DFT results

When monoclinic SnGe₂Si₂₁ [Cm] is calculated with PET-OMat-S (machine-learned potential), the V/N is 21.2 Å³ per atom.
We ran mBJ on N_O (site 3 of 3) in tetragonal CdMg₄O₅ [I4̄m2] (20% N-doped) and found that its computed largest energy gap near the Fermi level is 0.266 eV and its computed energy of the lowest unoccupied state relative to the highest occupied state is 0.000 eV.
We ran DFT (PBEsol) on the monoclinic Ta₃Ge₅Si (001) surface [C2] (thickness t = 13.4 Å) and found that its mean nearest-neighbor separation is 2.615 Å, its distance between the top and bottom atomic planes of the slab is 11.65 Å and its closest atom–atom distance is 2.522 Å.
We ran MACE-MPA-0 (machine-learned potential) on the simple cubic Ge (001) surface (thickness t = 13.5 Å) and found that its surface energy per unit area is 0.41 J/m². In the lab, Ge (Fd-3m) shows a surface energy of 1.06 J/m² ({111} implied).
We ran HSE03 on a two-dimensional structure of monoclinic InGaSe₂ [Cm] (2-layer) and found that its E_vac − E_VBM is 5.90 eV.
We ran PET-OMAD-S (machine-learned potential) on corundum-type In2O3 [R-3c] and found that its V/N is 12.8 Å³ per atom. In experiments on In2O3 (R-3c), the volume is 12.61 Å³/atom (diffraction).
We ran optB88-vdW on Pt3SSe3Te2 [P3m1] and found that its density of states within about 0.4 eV of the Fermi energy is 0.285 states/eV per atom.
We ran DFT (PBE) on the (001) surface of orthorhombic LaTiO3 [Pnma] (5.5 Å film) and found that its density of states within about 0.2 eV of the Fermi energy is 0.535 states/eV per atom.
We ran DFT (PBE) on the rhombohedral TiTaSi₂ (112̄0) surface [R3̄m] (thickness t = 7.2 Å) and found that its density of states within about 0.2 eV of the Fermi energy is 0.781 states/eV per atom.
When the orthorhombic Si₂CGe (100) surface [Pmn2₁] (thickness t = 3.4 Å) is calculated with DFT-LDA, the E_vac − E_VBM is 5.08 eV.
We ran DFT (PBE) on tetragonal CoNiAl₂ [I4/mmm] and found that its lowest ω_opt(Γ) (< 0 if imaginary) is 171.1 1/cm.
When rhombohedral ScInGa₂O₆ [R3] is calculated with SevenNet-0 (machine-learned potential), the K0 is 161 GPa.
When the orthorhombic IrMoO₅ (110) surface [Amm2] (thickness t = 6.8 Å) is calculated with DFT (PBEsol), the density of states within about 0.2 eV of the Fermi energy is 0.340 states/eV per atom.
When V_Ta⁰ in monoclinic BaTa₃O₆ [Cm] (30 atoms per supercell) is calculated with DFT (r2SCAN), the density of states within about 0.4 eV of the Fermi energy is 0.297 states/eV per atom.
We ran DFT (PBEsol) on the rutile TiO₂ (001) surface [P4₂/mnm] (thickness t = 5.9 Å) and found that its surface energy per unit area is 1.11 J/m². Measurements on TiO2 (rutile, P42/mnm) find a mean surface energy of 2.2 J/m² (calorimetry).
When a two-dimensional structure of monoclinic MoTe₂ (3-layer) is calculated with DFT-LDA, the workfunction is 4.71 eV. When MoTe2 (1T' (monoclinic), P21/m) is measured, the work function is 4.5 eV (film, UPS).
We ran DFT (PBEsol) on the rhombohedral Sn₂SSe (112̄0) surface [R3̄m] (thickness t = 8.3 Å) and found that its surface energy per unit area is 0.28 J/m².
We ran HSE03 on a neutral Sn-on-Si antisite in SnSiO4 [Cmmm] (24-atom cell) and found that its computed largest energy gap near the Fermi level is 3.942 eV and its computed energy of the lowest unoccupied state relative to the highest occupied state is 3.942 eV.
We ran DFT-LDA on a two-dimensional structure of hexagonal WSTe [P6₃mc] (2-layer) (remark: doubtful) and found that its E_vac − E_VBM is 3.47 eV.
When the cubic NiO (110) surface [Fm3̄m] (thickness t = 7.4 Å) is calculated with DFT (PBE) (remark: not the ground state; doubtful), the density of states within about 0.2 eV of the Fermi energy is 0.668 states/eV per atom, the spin polarization near the Fermi level is -24.38 % and the max. atomic spin moment ms is 1.145 Bohr magnetons.
When a neutral S-on-Sn antisite (next to 3 Se and 3 Te) in Sn2S2SeTe [P3m1] (under -0.75% of biaxial strain in the (0001) plane (on the ordered crystal's own axes), 24-atom cell, from the pure elements) is calculated with PBE+D3(BJ), the E_f is 1.22 eV.
We ran DFT (PBE) on V_N⁰ (site 5 of 6) in monoclinic InAl₅N₆ [Cm] (36 atoms per supercell) and found that its average outward displacement of the defect's nearest neighbors is -0.034 Å and its maximum host-atom displacement Δr_max is 0.320 Å.
We ran DFT (PBE) on V_Ge⁰ in rhombohedral GeSi₃ [R3̄m] (32-atom supercell, Ge-rich conditions) and found that its E_f is 3.18 eV.
When S_Se (2-fold site) in hexagonal Ba₃SrH₆N₂Se₁₂ [P6̄] (on 1 of 12 sublattice sites) is calculated with PW91 (remark: doubtful: it includes the strain energy of another functional's geometry), the ΔE_sub is -0.24 eV.
When Ir2PdZnB2 [Cc] is calculated with rSCAN (remark: doubtful: it includes the strain energy of another functional's geometry), the ΔEf is -0.33 eV atom⁻¹.
When the hexagonal NbSiC₂ (101̄0) surface [P6₃mc] (thickness t = 11.0 Å) is calculated with DFT (PBE), the workfunction is 3.39 eV.
We ran revPBE on the orthorhombic WMo₂Si₆ (001) surface [C222] (thickness t = 19.7 Å) (remark: doubtful: it includes the strain energy of another functional's geometry) and found that its surface energy per unit area is 1.88 J/m².
We ran DFT (PBE) on the rhombohedral CsK₃Cl₄ (112̄0) surface [R3̄m] (thickness t = 6.9 Å) and found that its E_vac − E_VBM is 5.52 eV.
When the tetragonal LaSiGeTaO₈ (100) surface [I4̄m2] (thickness t = 3.5 Å) is calculated with DFT (PBE), the E_vac − E_VBM is 6.65 eV.
We ran DFT (PBEsol) on Ni_Ru in hexagonal RuCoSi [P6̄2m] (16.7% Ni-doped) and found that its density of states within about 0.4 eV of the Fermi energy is 1.082 states/eV per atom, its spin polarization near the Fermi level is -20.80 % and its max. atomic spin moment ms is 1.005 Bohr magnetons.
When trigonal SnPb₃ [P3m1] is calculated with LAK, the ΔEf is 0.10 eV atom⁻¹.
When trigonal InGaSb₂ [P3m1] is calculated with DFT (PBEsol) (remark: doubtful), the G_Hill is 23.98 GPa, the isotropic Young's modulus in the Voigt–Reuss–Hill (VRH) scheme is 61.27 GPa, the c11 is 79.67 GPa, the c12 is 31.05 GPa, the c13 is 23.57 GPa and the c33 is 98.23 GPa.